Calculated properties

| compound | space group | system | method | remark | result | measured |
|---|---|---|---|---|---|---|
| S4TaW | - | two-dimensional crystal | GGA-PBEsol | - | E_vac − EF 5.8 eV | - |
| NiRu | P4/mmm | - | r2SCAN+rVV10 | - | DOS within ~0.2 eV of EF 1.192 states/eV per atom; avg. Fermi velocity vF 4.239 10⁵ m/s | - |
| Au2Cu3PdSn6 | R3 | - | PET-MAD-S 1.6 (machine-learned potential) | - | shear modulus (VRH average) 25.29 GPa; aggregate Young's modulus Y (VRH) 69.02 GPa; elastic stiffness coefficient c11 111.9 GPa; elastic stiffness coefficient c12 84.02 GPa; elastic stiffness coefficient c13 54.80 GPa; elastic stiffness coefficient c33 154.0 GPa | - |
| AlMoSi (0001) | P3212 | 8.8 Å film | GGA-PBEsol | - | specific surface energy 2.3 J m⁻² | - |
| alpha-quartz O2Si (0001) | P3121 | 9.1 Å film | HSE06@PBE | - | electron affinity χ 4.2 eV | O2Si (amorphous): electron affinity 0.9 eV (298 K) |
| ScAl3N4 | P3m1 | (11-20) surface, 6.4 Å film | GGA-PBEsol | - | specific surface energy 1.9 J m⁻² | - |
| monoclinic O2Zr | - | - | HSE06@PBE | - | computed largest spacing between adjacent energy levels near the Fermi level 5.540 eV; computed energy separation between the highest filled and lowest empty states 5.540 eV | band gap 5.5 eV |
| Al2In2OS5 (100) | C2 | 9.1 Å film | r²SCAN | - | specific surface energy 0.5 J m⁻² | - |
| half-Heusler FeSbTa (110) | F-43m | 14.7 Å film | GGA-PBEsol | doubtful: it includes the strain energy of another functional's geometry | specific surface energy 2.4 J m⁻² | - |
| CGeSeZn (11-20) | R3m | 5.3 Å film | vdW-DF2 | - | electron affinity χ 4.5 eV | - |
| NbS4W | Pm | two-dimensional crystal, 1 layer | LDA | - | DOS within ~0.2 eV of EF 0.497 states/eV per atom | - |
| GeSeSn2Te2 | P3m1 | As_Te (6-fold site), 1 in 8 | PET-OMAD-S (machine-learned potential) | - | ΔE_sub 0.5 eV | - |